First-principles data

crystal; space group; system; theory; cell volume per atom [Å3/atom]; measured
Na2Li2NbO4; I4/mmm; -; r²SCAN; 10.3; -
TiMnH₄; P4/mmm, #123; -; r²SCAN; 6.9; -
ZrOS; R3̄m, #166; -; HSE; 18.4; ZrOS (P213): volume 15.40 Å³/atom (diffraction)
Cu₂GeO₃; Cm, #8; no spin; HSE; 11.0; -
Ge₂AsO₆; P4₂/mnm, #136; -; r²SCAN; 9.8; -
BaGeAs2; C2/c; -; HSE06+D3; 27.0; -
Zr₂TiN; Immm, #71; -; r²SCAN; 16.9; -
Mg₄Al₁₁Ge₄BN₂₀; P1, #1; -; r²SCAN; 10.6; -